Lattice constant c: theory against experiment

### KBH4 (P42/nmc)
| source | value | notes |
|---|---|---|
| rev-vdW-DF2 | 6.523 Å | calculated |
| r²SCAN+D4 | 6.518 Å | calculated |
| GGA-PBE | 6.669 Å | calculated |
| PBE0 | 6.613 Å | calculated |
| r2SCAN meta-GGA | 6.556 Å | calculated |
| GGA-PBEsol | 6.517 Å | calculated |
| BEEF-vdW | 6.716 Å | calculated |
| revPBE | 6.877 Å | calculated |
| experiment | 6.571 Å | low-temperature tetragonal, below 197 K |
| experiment | 6.571 Å | diffraction |

### CeHg3 (P63/mmc)
| source | value | notes |
|---|---|---|
| GGA-PBEsol | 4.922 Å | calculated |
| experiment | 4.957 Å | Ni3Sn type |

### inverse trirutile Mn2TeO6 (P42/mnm)
| source | value | notes |
|---|---|---|
| GGA-PBEsol | 9.082 Å | calculated |
| PBE+U | 9.011 Å | calculated |
| experiment | 9.114 Å | trirutile, powder, X-ray diffraction |

### stillwellite-type PbBPO5
| source | value | notes |
|---|---|---|
| r2SCAN meta-GGA | 6.881 Å | calculated |
| HSE06 hybrid DFT | 6.885 Å | calculated |
| experiment | 6.871 Å | X-ray diffraction |
| experiment | 6.821 Å | diffraction |

### PrMnSi (P4/nmm)
| source | value | notes |
|---|---|---|
| GGA-PBEsol | 7.004 Å | calculated |
| experiment | 7.307 Å | - |

### brucite Mg(OH)2 (P-3m1)
| source | value | notes |
|---|---|---|
| HSE06 hybrid DFT | 4.797 Å | calculated |
| r²SCAN+rVV10 | 4.611 Å | calculated |
| PBE0 | 4.777 Å | calculated |
| HSE06+D3 | 4.582 Å | calculated |
| GGA-PBE | 4.831 Å | calculated |
| DFT-LDA | 4.442 Å | calculated |
| r2SCAN meta-GGA | 4.676 Å | calculated |
| GGA-PBEsol | 4.579 Å | calculated |
| experiment | 4.783 Å | brucite, trigonal, 300 K, synchrotron powder X-ray diffraction |
| experiment | 4.769 Å | brucite |
| experiment | 4.77 Å | brucite |
| experiment | 4.74 Å | brucite |

### CdCrF6 (R-3)
| source | value | notes |
|---|---|---|
| GGA-PBEsol | 14.02 Å | calculated |
| r2SCAN meta-GGA | 14.08 Å | calculated |
| experiment | 14.075 Å | - |

### Cr2N (P-31m)
| source | value | notes |
|---|---|---|
| rVV10 | 4.501 Å | calculated |
| GGA-PBE | 4.457 Å | calculated |
| HSE06 hybrid DFT | 4.625 Å | calculated |
| vdW-DF3-opt2 | 4.372 Å | calculated |
| optB88-vdW | 4.459 Å | calculated |
| DFT-LDA | 4.319 Å | calculated |
| GGA-PBEsol | 4.351 Å | calculated |
| r2SCAN meta-GGA | 4.534 Å | calculated |
| experiment | 4.43 Å | - |